First-principles data

TiVO4 in I-4m2 | r²SCAN | length of lattice vector a: 3.753 angstrom | c lattice constant: 9.448 angstrom | volumetric mass density: 4.062 g cm⁻³ | nearest-neighbor distance averaged over all atoms: 1.917 angstrom
C6H16ClIN2Zn in C2/c | r2SCAN+D3(BJ) | length of lattice vector a: 22.76 angstrom | lattice parameter b: 7.193 angstrom | c lattice constant: 14.90 angstrom | volumetric mass density: 2.004 g cm⁻³ | nearest-neighbor distance averaged over all atoms: 1.251 angstrom | cell angle beta (conventional cell): 110.9 degrees
face-centered cubic Ni, under uniaxial strain of +1.5% in the [111] direction | r²SCAN | length of lattice vector a: 3.488 angstrom | volumetric mass density: 9.191 g cm⁻³ | nearest-neighbor distance averaged over all atoms: 2.451 angstrom | distance from nickel to the closest atom in its first coordination shell: 2.451 angstrom | longest Ni–neighbour distance in the first coordination sphere: 2.481 angstrom | mean transverse strain ε_trans: -0.329 % [lab value: unstrained Ni (cubic, Fm-3m): density 8.9 g/cm³ (293 K); unstrained Ni (face-centered cubic, Fm-3m): a = 3.524 Å (300 K)]
Hf in R-3m | r²SCAN | length of lattice vector a: 3.184 angstrom | c lattice constant: 22.88 angstrom | volumetric mass density: 13.28 g cm⁻³ | nearest-neighbor distance averaged over all atoms: 3.130 angstrom | smallest separation between any hafnium atom and another atom: 3.130 angstrom [lab value: Hf (hexagonal, P63/mmc): density 13.28 g/cm³ (293 K)]
Zr3TiCo4Ge4 in Pm, under uniaxial strain of +2.4% in the [100] direction | r²SCAN | length of lattice vector a: 6.626 angstrom | lattice parameter b: 3.870 angstrom | c lattice constant: 7.065 angstrom | volumetric mass density: 7.770 g cm⁻³ | nearest-neighbor distance averaged over all atoms: 2.475 angstrom | distance from zirconium to the closest atom in its first coordination shell: 2.677 angstrom
L10 MnGa in P4/mmm, under uniaxial strain of +3% in the [110] direction | PBEsol (remark: not the ground state) | length of lattice vector a: 2.796 angstrom | c lattice constant: 3.280 angstrom | volumetric mass density: 8.086 g cm⁻³ | nearest-neighbor distance averaged over all atoms: 2.532 angstrom | distance from manganese to the closest atom in its first coordination shell: 2.532 angstrom | longest Mn–neighbour distance in the first coordination sphere: 2.796 angstrom
Pb3SnSe4 in C2/m, at 1 GPa | HSE06 | length of lattice vector a: 14.30 angstrom | lattice parameter b: 4.307 angstrom | c lattice constant: 7.465 angstrom | volumetric mass density: 7.748 g cm⁻³ | nearest-neighbor distance averaged over all atoms: 3.024 angstrom | distance from lead to the closest atom in its first coordination shell: 3.051 angstrom
C4H6N6O3 in C2/c | HSE06+D3 | length of lattice vector a: 12.77 angstrom | lattice parameter b: 8.727 angstrom | c lattice constant: 7.103 angstrom | volumetric mass density: 1.685 g cm⁻³ | nearest-neighbor distance averaged over all atoms: 1.144 angstrom | cell angle beta (conventional cell): 112.0 degrees [lab value: a = 12.844, b = 8.919, c = 6.988 Å (100 K, X-ray diffraction, on the paper's own axes)]
Pb3SnSeTe2S in Pmm2, Pmm2 order with 46% unlike pairs | HSE06 | length of lattice vector a: 4.400 angstrom | lattice parameter b: 6.318 angstrom | c lattice constant: 8.856 angstrom | volumetric mass density: 7.464 g cm⁻³ | nearest-neighbor distance averaged over all atoms: 3.042 angstrom
Ag2O3 in Fdd2 | r²SCAN | length of lattice vector a: 10.51 angstrom | lattice parameter b: 12.92 angstrom | c lattice constant: 3.681 angstrom | volumetric mass density: 7.012 g cm⁻³ | nearest-neighbor distance averaged over all atoms: 1.984 angstrom | distance from silver to the closest atom in its first coordination shell: 1.962 angstrom [lab value: a = 10.49, b = 12.869, c = 3.664 Å (diffraction, on the paper's own axes), density 7.084 g/cm³]
Ti4Ni4GeSi3 in Pm, under uniaxial strain of +0.5% in the [100] direction | PBEsol | length of lattice vector a: 6.149 angstrom | lattice parameter b: 3.638 angstrom | c lattice constant: 6.981 angstrom | volumetric mass density: 6.200 g cm⁻³ | nearest-neighbor distance averaged over all atoms: 2.386 angstrom | distance from titanium to the closest atom in its first coordination shell: 2.563 angstrom
SrCF in C2/m, (001) in-plane biaxial strain of -3% | HSE06 | length of lattice vector a: 7.005 angstrom | lattice parameter b: 3.988 angstrom | c lattice constant: 7.445 angstrom | volumetric mass density: 3.804 g cm⁻³ | nearest-neighbor distance averaged over all atoms: 2.066 angstrom | distance from carbon to the closest atom in its first coordination shell: 1.246 angstrom
Zr3GaN in Cmcm, under uniaxial strain of -1% in the [001] direction | r²SCAN | length of lattice vector a: 3.407 angstrom | lattice parameter b: 11.45 angstrom | c lattice constant: 8.761 angstrom | volumetric mass density: 6.948 g cm⁻³ | nearest-neighbor distance averaged over all atoms: 2.380 angstrom | distance from gallium to the closest atom in its first coordination shell: 2.803 angstrom
Hf2Sn3S4Se6 in P3m1, (0001) in-plane biaxial strain of -1.5% | r2SCAN+D3(BJ) | length of lattice vector a: 3.679 angstrom | c lattice constant: 30.79 angstrom | volumetric mass density: 6.053 g cm⁻³ | nearest-neighbor distance averaged over all atoms: 2.617 angstrom | distance from hafnium to the closest atom in its first coordination shell: 2.547 angstrom | longest Hf–neighbour distance in the first coordination sphere: 2.648 angstrom
SnHfMoS6 in P3m1 | r2SCAN+rVV10 | length of lattice vector a: 3.526 angstrom | c lattice constant: 17.58 angstrom | volumetric mass density: 5.134 g cm⁻³ | nearest-neighbor distance averaged over all atoms: 2.508 angstrom | distance from hafnium to the closest atom in its first coordination shell: 2.519 angstrom | longest Hf–neighbour distance in the first coordination sphere: 2.519 angstrom
Sn4CSi3 in Amm2, (001) in-plane biaxial strain of +0.5% | r²SCAN | length of lattice vector a: 4.091 angstrom | lattice parameter b: 8.270 angstrom | c lattice constant: 11.55 angstrom | volumetric mass density: 4.855 g cm⁻³ | nearest-neighbor distance averaged over all atoms: 2.325 angstrom | distance from carbon to the closest atom in its first coordination shell: 2.249 angstrom